Simulation summary

wurtzite ZnO, (0001)-plane biaxial strain: +3.6% / Tersoff (force field) / volume: 12.2 Å³ per atom [experimental value: unstrained ZnO (P63mc): volume = 11.80 Å³/atom (diffraction)]
marcasite-type FeSe2 (Pnnm) / SCAN / volume: 16.4 Å³ per atom [experimental value: volume = 16.48 Å³/atom (50 K, diffraction)]
B2 HfRu / LDA / volume: 16.1 Å³ per atom [experimental value: volume = 16.90 Å³/atom (diffraction)]
ordered BaSe0.5S0.5 (P4/mmm, no. 123) / PET-OMAD-S (machine-learned potential) / volume: 33.6 Å³ per atom
normal spinel MgAl2O4, at a pressure of 4.5 GPa / PBEsol / volume: 9.3 Å³ per atom [experimental value: MgAl2O4 (Fd-3m) at ambient pressure: volume = 9.45 Å³/atom (diffraction)]
AuGa2 (Fm-3m, no. 225) / CHGNet 0.3.0 (machine-learned potential) / volume: 20.0 Å³ per atom [experimental value: volume = 18.57 Å³/atom (diffraction)]
delafossite AgInO2 (R-3m) / PET-OMAD-S (machine-learned potential) / volume: 14.7 Å³ per atom [experimental value: volume = 14.63 Å³/atom (diffraction)]
face-centered cubic Ag / TPSS / volume: 17.1 Å³ per atom [experimental value: volume = 16.87 Å³/atom (diffraction)]